| Compound | Symmetry | Case | Theory | Remark | Result | experiment |
|---|---|---|---|---|---|---|
| α-Ti | - | (0001) biaxial strain, ε = -0.8% | r²SCAN | without LO-TO splitting | highest phonon wavenumber at q = 0 (without LO–TO splitting) 172 cm⁻¹ | - |
| Ti2Cl3Br3 | - | 2D form | GGA-PBE | doubtful | lowest zone-center optical phonon frequency (negative if imaginary) -99.39 cm⁻¹ | - |
| gallium selenide (GaSe) | - | 2D form | HSE06@PBE | - | calculated minimum direct band gap 2.660 eV | - |
| BiNiO2S | #25 | - | rev-vdW-DF2 | - | calculated band gap Eg 0.0 eV | - |
| Al12P6BiSb4As | #8 | - | MACE-MPA-0 (machine-learned potential) | - | G_Hill 28.87 GPa; Young's modulus (Voigt–Reuss–Hill average) 76.18 GPa; Voigt-Reuss-Hill Poisson ratio ν_VRH 0.319; polycrystalline P-wave velocity 5.471 km s⁻¹; shear sound speed (polycrystalline) 2.819 km s⁻¹; Debye temperature from elastic wave velocities 324.1 K | - |
| intermetallic Ta2NbWRu4 | #99 | 2 GPa | r²SCAN | - | a-axis lattice constant 2.987 Å; cell parameter along the c axis 13.93 Å; D_calc 13.94 g/cm3; nearest-neighbor distance averaged over all atoms 2.693 Å; minimum first-shell distance around W 2.633 Å; longest W–neighbour distance in the first coordination sphere 2.987 Å | - |
| rock-salt LaAs | - | - | RPBE | - | atomic volume 30 Å^3/atom | volume 28.72 Å³/atom (diffraction) |
| Li2BeSiO4 | #7 | uniaxial strain ∥ [010]: +2.25% | GGA-PBEsol | - | strain energy per atom 2.223 meV per atom; uniaxial stress (tension positive) 3.876 GPa | - |
| β-NiZn | Pm-3m | -3.6% uniaxial strain along [001] | GGA-PBEsol | - | atomic volume 11 Å^3/atom | unstrained NiZn (Pm-3m): volume 12.30 Å³/atom (diffraction) |
| rock-salt ScN | - | uniaxial strain ∥ [001]: +1% | MACE-MPA-0+D3(BJ) (machine-learned potential) | - | strain energy per atom 1.333 meV per atom; uniaxial stress (tension positive) 3.739 GPa | - |
| Zn3P2O8 | #15 | under uniaxial strain of +2.4% in the [001] direction, other dimensions fixed | GGA-PBE | doubtful | harmonic mean of the directional hole effective masses 3.402 mₑ | - |
| hafnium zirconium oxide (HfZr3O8) | #65 | 4 GPa | GGA-PBEsol | - | electron effective mass 0.77 mₑ | - |
| potassium cadmium antimonide (KCdSb) | #129 | - | r²SCAN+D4 | - | G_Hill 14.00 GPa; Young's modulus (Voigt–Reuss–Hill average) 35.72 GPa; second-order elastic constant C11 56.25 GPa; second-order elastic constant C12 12.38 GPa; second-order elastic constant C13 15.72 GPa; second-order elastic constant C33 40.49 GPa | - |
| iron sulfide (FeS) | - | 2D form | GGA-PBEsol | - | work function Φ 4.9 eV | - |
| Al2O3 | R-3 | - | PBE+D3 | - | calculated minimum direct band gap 5.725 eV | Al2O3 (α, R-3c): band gap 8.7 eV (single crystal) |
| Bi2Te3 | - | sheet, +2% biaxial strain in its plane | HSE03 | - | ionisation energy 5.8 eV | - |
| VMoSiN | #160 | 1.5 GPa | GGA-PBE | - | atomic volume 12 Å^3/atom | - |
| rock-salt ZrN | Fm-3m | +2.25% uniaxial strain along [001], other dimensions held | r²SCAN | - | electronic density of states near the Fermi level (within about 0.2 eV) 0.326 states/eV per atom; avg. Fermi velocity vF 10.29 10⁵ m/s | - |
| lead titanium manganese oxide (Pb2TiMnO6) | #123 | uniaxial strain ∥ [110]: -2.4% | CHGNet 0.3.0 (machine-learned potential) | - | strain energy per atom 3.827 meV per atom; uniaxial stress (tension positive) -4.289 GPa | - |
| SC16 GaAs | - | - | B3LYP | doubtful: the run may have ended in a false, metastable or unconverged electronic or spin state | calculated band gap Eg 0.6 eV | GaAs (phase not stated): band gap 1.43 eV (near room temperature) |
| intermetallic RhPtPb4 | #97 | - | GGA-PBE | without LO-TO splitting | highest phonon wavenumber at q = 0 (without LO–TO splitting) 135 cm⁻¹ | - |
| InAlPAs | #6 | under uniaxial strain of +3% in the [010] direction, other dimensions fixed | GGA-PBEsol | - | electron effective mass 0.07 mₑ | - |
| SiSn | #160 | - | HSE | - | calculated band gap Eg 1.0 eV | - |
| intermetallic MnAu2 | #139 | (001) biaxial strain, ε = +1.5% | GGA-PBEsol | - | net magnetization 1.3 μB/atom | unstrained MnAu2 (tetragonal, I4/mmm): saturation moment per atom 1.16 μB (in a saturating field, field-induced ferromagnetic state, extrapolated to infinite field and 0 K, magnetization) |